compound; symmetry; system; theory; remark; result; lab value
WPt2Ni2; C2/m; -; HSE06 hybrid DFT; -; B_0 281 GPa; -
ZrTi2Ru; P4mm; -; optPBE-vdW; -; calculated bandgap energy 0.00 eV; -
CF5NS2; P-1; -; HSE06+D3(BJ); -; softest optical mode frequency at q = 0 (negative if unstable) 25.16 1/cm; -
cubic perovskite strontium ferrate(IV); Pm-3m; +1.5% [001] uniaxial strain; MACE-MPA-0 (machine-learned potential); -; softest optical mode frequency at q = 0 (negative if unstable) 124.5 1/cm; -
Mg2Zn3Al; R-3m; -1.6% biaxial strain in the (0001) plane; PET-OMAD-S (machine-learned potential); -; "E(ε) − E(0) 3.133 meV per atom; ⟨σ_∥⟩ (tension positive) -1.948 GPa"; -
Zr3Nb2TiN6; P3m1; -; r2SCAN+SOC; -; enthalpy of formation -1.64 eV/atom; -
LaNb2Ru3; P4/mmm; (100) in-plane biaxial strain of +2.4%; HSE06 hybrid DFT; -; calculated bandgap energy 0.00 eV; -
Sc4GeSe2P; P2/m; -; r2SCAN meta-GGA; -; V/N 20.2 Å^3/atom; -
SbGaSSe2; R3m; -; PET-OMat-S+D3(BJ) (machine-learned potential); -; softest optical mode frequency at q = 0 (negative if unstable) 27.70 1/cm; -
GeC2N2S2; P-1; -; r2SCAN+rVV10; -; softest optical mode frequency at q = 0 (negative if unstable) 45.10 1/cm; -
CsCl-type CoSi; Pm-3m; -; HSE12s; -; V/N 10.5 Å^3/atom; -
MgCdHgSe3; Cm; -; PBEsol+D3(BJ); -; electron band mass 0.06 m₀; -
Zr2CuGe; P4/mmm; lattice fixed to that of Ti2CuGe; DFT (PBEsol); -; calculated bandgap energy 0.00 eV; -
ordered Si0.1Ge0.9; I-4m2; +0.8% [110] uniaxial strain; Tersoff (force field); -; "E(ε) − E(0) 0.512 meV per atom; uniaxial stress σ (positive in tension) 0.922 GPa"; -
Sr5MgS6; C2/m; -; PET-OMat-S (machine-learned potential); without LO-TO splitting; ω_max(Γ) 257 1/cm; -
InAl2Sb3; Imm2; -; PET-OMat-S (machine-learned potential); -; V/N 32.2 Å^3/atom; -
Ni2Si3; P63/mmc; -; DFT (PBEsol); -; mean density of states in a window of roughly ±0.2 eV centred on E_F 0.277 states/eV per atom; -
Au2AgPd2Sn; P-4m2; -; HSE06 hybrid DFT; -; calculated bandgap energy 0.00 eV; -
SrNiCuGa; R3m; -; HSE03; -; softest optical mode frequency at q = 0 (negative if unstable) 68.19 1/cm; -
Fe3Al2Ge; P-3m1; -; PET-OMat-S (machine-learned potential); -; B_0 173 GPa; -
InB2P3; P3m1; -; rev-vdW-DF2; -; mean density of states in a window of roughly ±0.2 eV centred on E_F 0.242 states/eV per atom; -
Cd4S2SeTe; I-4; -; PET-MAD-S 1.6 (machine-learned potential); -; enthalpy of formation -0.73 eV/atom; -
Pd9Al2Cd; P-3m1; -; MS-B86bl; -; V/N 14.9 Å^3/atom; -
K2YO6I; Fm-3m; +3% biaxial strain in the (001) plane; r2SCAN meta-GGA; without LO-TO splitting; ω_max(Γ) 762 1/cm; -
ordered PbSe0.8Te0.2; R-3m; (0001) in-plane biaxial strain of +1%; DFT (PBEsol); -; V/N 29.6 Å^3/atom; -
CuAsS; P-3m1; -; DFT (PBEsol); -; V/N 18.8 Å^3/atom; CuAsS (Pnma): volume = 19.35 Å³/atom (298 K, diffraction)
AuAgF6; P312; -; DFT (PBEsol); -; "C33 74.53 GPa; C44 24.42 GPa; ν_VRH 0.348; longitudinal sound velocity v_l (polycrystalline) 3.111 km s⁻¹; S-wave velocity of the polycrystalline material 1.503 km s⁻¹; θ_D from elastic constants 205.8 K"; -
Sc2ZrTe4; Cmmm; -; PET-OMat-S (machine-learned potential); -; enthalpy of formation -1.11 eV/atom; -
InSbO4 (indium antimonate); Cmcm; lattice fixed to that of InAsO4; MACE-MPA-0 (machine-learned potential); without LO-TO splitting; ω_max(Γ) 762 1/cm; -
Ti3WAl2; P-3m1; -; r2SCAN meta-GGA; -; "ρ 6.625 g/cm3; average distance from each atom to its closest neighbor 2.688 Å; a-axis lattice constant 4.476 Å; c 5.509 Å; average of the 14 shortest interatomic distances from the W site 2.897 Å"; -
Mg2HgZn2Se5; I-4m2; -; HISS+SOC; -; calculated bandgap energy 2.15 eV; -
Cd3SnSe4; I-42m; -; PET-OMAD-S (machine-learned potential); without LO-TO splitting; ω_max(Γ) 178 1/cm; -